Calculated properties

[HSE06@PBE] r-boron nitride: calculated band gap = 5.39 eV; vs experiment: optical gap = 5.95 eV (3-layer polytype, 8 K, micro-photoluminescence)